Calculated properties

MgTiO3 (space group C2/m, monoclinic); PBE (remark: doubtful); mean electron mass 5.14 electron masses
PbMgSeTe (space group R3m, rhombohedral); AM05; mean electron mass 0.22 electron masses
Cd3Zn3S5Se (space group P3m1, trigonal); GLLB-SC; mean electron mass 0.17 electron masses
AlB4N3As2 (space group Cm); r²SCAN+rVV10; mean electron mass 0.54 electron masses
Al2SeS (space group R3m, rhombohedral); SCAN; mean electron mass 0.51 electron masses
Bi2InGaO6 (space group R3, rhombohedral); PBEsol; mean electron mass 0.45 electron masses
Föppl-structure LiO, +1.5% biaxial strain in the (0001) plane, other dimensions held; LDA; mean electron mass 0.92 electron masses
Ba2Al4AsP3 (space group P21, monoclinic), -1.5% uniaxial strain along [100]; PBE (remark: doubtful: the k-points may have missed a band edge, or a crossing of bands); mean electron mass 0.63 electron masses
AsI3 (space group R-3), -0.8% uniaxial strain along [1-100]; PBEsol+D3(BJ); mean electron mass 0.66 electron masses
GeZrO4 (space group Cmmm, orthorhombic); r2SCAN; mean electron mass 0.40 electron masses
cubic SrTiO3 (space group Pm-3m); mBJ; mean electron mass 0.75 electron masses [measured: electron mass 1.8 mₑ (roughly, a density-of-states mass, at light doping, below 9 K, from the electronic specific heat, on Nb-doped single crystals)]
W3MoTe8 (space group Pmm2, orthorhombic); PBE (remark: doubtful); mean electron mass 0.45 electron masses
SrCaO2 (space group Pnma, orthorhombic); r²SCAN+D3(BJ); mean electron mass 0.61 electron masses
SrHfTa2O8 (space group Cm), +0.75% biaxial strain in the (001) plane; PBE (remark: doubtful: the k-points may have missed a band edge, or a crossing of bands); mean electron mass 1.19 electron masses
GeSi3O8 (space group P312); PBE; mean electron mass 0.69 electron masses
K2Te3 (space group Pnma, orthorhombic); PBEsol (remark: doubtful: the k-points may have missed a band edge, or a crossing of bands); mean electron mass 0.25 electron masses
HfSn2SiO8 (space group Cmmm, orthorhombic), +1.5% biaxial strain in the (001) plane; PBE; mean electron mass 0.27 electron masses
MgZnSi2O6 (space group R3, rhombohedral); PW91; mean electron mass 0.39 electron masses
KYHf2O6 (space group Amm2, orthorhombic); r2SCAN (remark: doubtful); mean electron mass 1.02 electron masses
Cs2YAgF6 (space group Fm-3m), +1.5% biaxial strain in the (110) plane; r2SCAN; mean electron mass 0.54 electron masses
GaAlO3 (space group Cm, monoclinic), +3% uniaxial strain along [001], other dimensions held; rev-vdW-DF2; mean electron mass 0.31 electron masses
P2Se3, nanosheet; PBE (remark: doubtful: it relaxed to a cell whose proportions differ from the given one's by over 8%); mean electron mass 1.23 electron masses
AuAlF4 (space group Cmmm); PBE+D3(BJ); mean electron mass 0.78 electron masses
GaSe, nanosheet, +0.5% uniaxial strain along a shortest lattice vector; PBEsol; mean electron mass 0.15 electron masses
Sr3SnTi2O9 (space group Cmmm); LDA+U (remark: doubtful); mean electron mass 1.38 electron masses
Mg3ZnO4 (space group P3m1, trigonal), -1.5% biaxial strain in the (11-20) plane; PBE; mean electron mass 0.30 electron masses
Sr2TiSnO6 (space group I4/m, tetragonal), +3% uniaxial strain along [001]; rev-vdW-DF2; mean electron mass 0.53 electron masses
InAlP2 (space group P-4m2, tetragonal); MS2; mean electron mass 0.34 electron masses
W4S7Te (space group Cm, monoclinic); PBE+D3(BJ); mean electron mass 0.54 electron masses
KLaO2 (space group R-3m), +1.2% biaxial strain in the (10-10) plane; PBE (remark: doubtful); mean electron mass 0.48 electron masses
RbPbI2Br (space group Pmmm), at 6 GPa; r2SCAN; mean electron mass 0.29 electron masses
SnGeTi2O8 (space group P3, trigonal), at 3 GPa; r2SCAN; mean electron mass 1.35 electron masses